Simulation summary

Formula	Space group	experiment	Method	Result
orthorhombic BeSiN2	Pna21	-	r2SCAN+D4	bulk modulus 240 GPa
Hf2SnC MAX phase	P63/mmc	bulk modulus = 169 GPa (211 MAX phase, hexagonal, powder, 300 K, high-pressure energy-dispersive XRD in DAC)	r2SCAN+D3	bulk modulus 152 GPa
fcc Ir	Fm-3m	a = 3.8 Å (fcc, X-ray diffraction)	AM05	lattice constant a 3.819 Å
LaTi2Al20	Fd-3m	volume = 17.52 Å³/atom (298 K, diffraction)	MS2	volume 17.1 Å³ per atom